BaBiO2Cl [P21/m], no spin
functional: r2SCAN+rVV10
heat of formation: -2.25 eV/atom

CoFeO(PO4) [Pnma]
functional: r2SCAN+U
maximum local magnetic moment: 3.90 μB
net magnetization: 0.00 T
FM stabilisation energy against the most favourable competing order: -73 meV per magnetic atom

La2PdPtGe6 [P4mm]
functional: linear response in PBEsol
total EPC strength: 0.32

U3P2S4 [Pmmn]
functional: DFT-r2SCAN
atomic volume: 20.4 Å³ per atom

CrOCl [Pmmn], transition: Curie
functional: r2SCAN+U fit to orders
Curie-Weiss temperature from energy mapping: 131 K
magnon band width W_mag (fit to spin configurations): 38 meV
measured: Curie-Weiss temperature = 19.2 K (from the magnetic susceptibility, on a single crystal)

FeMn4B2P [I4/mcm]
functional: DFT-r2SCAN
heat of formation: -0.46 eV/atom

MnSbF8 [P21]
functional: DFT-r2SCAN
atomic volume: 15.4 Å³ per atom

trilithium heptaphosphide [R3m]
functional: DFT-r2SCAN
atomic volume: 20.9 Å³ per atom

FeMnTl3Se4 [P1]
functional: DFT-r2SCAN
net spin moment: 0.00 Bohr magnetons per atom

ScCuTl2Br6 [Fm-3m]
functional: r2SCAN+rVV10
atomic volume: 28.5 Å³ per atom

Mn2O5P [C2/c]
functional: r2SCAN+rVV10
atomic volume: 11.3 Å³ per atom

matlockite-type bismuth(III) oxychloride
functional: DFT-r2SCAN
net spin moment: 0.00 Bohr magnetons per atom

RuTcCl6 [P-31m]
functional: r2SCAN+rVV10
maximum local magnetic moment: 1.82 μB
net magnetization: 0.19 T

BiAuY2 [I4/mmm]
functional: DFT-r2SCAN
atomic volume: 25.9 Å³ per atom

Nb3RbO2N4 [C2/m]
functional: r2SCAN+rVV10
heat of formation: -1.63 eV/atom

imiterite (Ag2HgS2) [P21/c]
functional: DFT-r2SCAN
heat of formation: -0.16 eV/atom

Th3NbInSn4 [Cmcm]
functional: DFT-r2SCAN
heat of formation: -0.51 eV/atom

NaTeO2Cl [P21/m]
functional: DFT-HSE06
net spin moment: 0.00 Bohr magnetons per atom

Li2RuVO6 [R3]
functional: r2SCAN+rVV10
density: 4.61 g/cc
cohesion energy: 5.19 eV/atom

Y3Au4In5 [P-43m]
functional: DFT-r2SCAN
bulk modulus: 78 GPa

symclosene [Pbcn]
functional: r2SCAN+D4
theoretical minimum direct energy gap: 3.65 eV

EuIrSb [I41md]
functional: DFT-r2SCAN
elastic shear modulus: 18 GPa
Young's modulus E: 50 GPa

ZnKAs [P4/nmm]
functional: DFT-PBE
net spin moment: 0.00 Bohr magnetons per atom

BaTe2O6 [Cmcm]
functional: r2SCAN+rVV10
atomic volume: 14.5 Å³ per atom

GaRhRuGe2 [P-4c2]
functional: DFT-HSE06
theoretical bandgap energy: 0.35 eV

Fe15V2Th2 [R-3m]
functional: DFT-r2SCAN
net spin moment: 1.69 Bohr magnetons per atom

CsBrCl2 [R-3m]
functional: r2SCAN+rVV10
density: 3.70 g/cc
signed distance to the hull of all other phases (positive above): -68 meV per atom
cohesion energy: 2.56 eV/atom

NaAgMoO4 [C2/m]
functional: DFT-r2SCAN
atomic volume: 14.8 Å³ per atom

MoMn2F7 [P-1]
functional: r2SCAN+U
atomic volume: 13.3 Å³ per atom

LiCaAuC4 [C2]
functional: DD-r2SCANH with spin-orbit coupling
offset of the lowest direct gap above the band gap computed with DD-r²SCANH: 0.36 eV

Y2GeI2 [R-3m]
functional: r2SCAN+D4
net spin moment: 0.00 Bohr magnetons per atom

CdMn4Li2P4 [P222]
functional: DFT-r2SCAN
theoretical minimum direct energy gap: 0.65 eV